Calculated properties

| Crystal | Space group | Case | Method | Calculated VBM–CBM gap [eV] | measured |
|---|---|---|---|---|---|
| hexagonal YPdAl | P-62m, no. 189 | - | HSE06 | 0.00 | - |
| Sc3Cu2Sn3 | P-62m, no. 189 | - | PBEsol | 0.00 | - |
| antifluorite Mg2Si | - | -2% biaxial strain in the (111) plane | r²SCAN0 | 1.22 | unstrained Mg2Si (Fm-3m): band gap = 0.77 eV (extrapolated to 0 K) |
| Bi2S3 | P21/m | on the lattice of Bi2Se3 | SCAN+rVV10 | 1.22 | unstrained Bi2S3 (orthorhombic, Pnma): band gap = 1.25 eV |